Simulation summary

We ran RPBE on monoclinic NiPtSi [Pm] and found that its D(E) averaged from about 0.2 eV below to about 0.2 eV above E<sub>F</sub> is 0.255 states/eV per atom. We ran DFT-PBEsol on tetragonal O<sub>6</sub>SnSr<sub>2</sub>Ti [I4/m] and found that its static k value is 30.8. We ran DFT (r2SCAN) on In3Ga2P4As [R3m] and found that its computed E<sub>g</sub>^dir is 0.727 eV. We ran MACE-MPA-0 (machine-learned potential) on SnSiN2O [Cc] and found that its lowest zone-centre optic mode frequency (negative when imaginary) is 99.44 cm-1. Measurements on unstrained NaMnO2 (C2/m) find a volume of 10.70 Å³/atom (diffraction). We ran SevenNet-l3i5+D3(BJ) (machine-learned potential) on NaMnO2 [P2/c] (-0.8% biaxial strain in the (010) plane) and found that its mean atomic volume is 10.9 Å³/atom. We ran SevenNet-0 (machine-learned potential) on orthorhombic Ba<sub>3</sub>O<sub>9</sub>Ti<sub>2</sub>Zr [Pmm2] (biaxially strained by +2.4% in the (001) plane) and found that its mean atomic volume is 14.6 Å³/atom. Experimentally, AlB2Mn2 (Cmmm) has an ordered moment of 0.71 μB (for Mn, 1.6 K, neutron powder diffraction). We ran LDA (VWN) on AlB<sub>2</sub>Mn<sub>2</sub> MAB phase and found that its D(E) averaged from about 0.2 eV below to about 0.2 eV above E<sub>F</sub> is 0.693 states/eV per atom, its spin polarization near the Fermi level is 9.68 % and its largest atomic spin magnetic moment is 0.175 Bohr magnetons. Experimentally, Mg0.5Zn0.5O (alloy, P63mc) has a band gap of 4.5 eV (film). We ran GW (G0W0 from PBE) on trigonal ordered Mg<sub>0.5</sub>Zn<sub>0.5</sub>O [P3m1] ((0001)-plane biaxial strain: +1.5%, cell clamped out of plane) and found that its computed energy band gap is 3.59 eV. We ran DFT-PBEsol on orthorhombic ordered Mg<sub>0.75</sub>Zn<sub>0.25</sub>O [Cmmm] and found that its mean atomic volume is 9.4 Å³/atom. When BiRuFe2O6 [R3] is calculated with SevenNet-0 (machine-learned potential) (remark: without LO-TO splitting), the highest optical phonon frequency at Γ is 522 cm-1. When monoclinic CN<sub>3</sub>Nb<sub>3</sub>Zr [Pm] is calculated with DFT-PBEsol, the minimum distance from Zr to its nearest neighbors is 2.247 angstrom and the d<sub>max</sub> from Zr to its first coordination shell is 2.283 angstrom. We ran DFT-PBEsol on trigonal ordered ZnS<sub>0.875</sub>Se<sub>0.125</sub> [P3m1] and found that its cell parameter a is 3.811 angstrom, its unit-cell parameter c is 24.93 angstrom, its ρ is 4.376 g/cm^3 and its avg. NN distance r<sub>NN</sub> is 2.326 angstrom.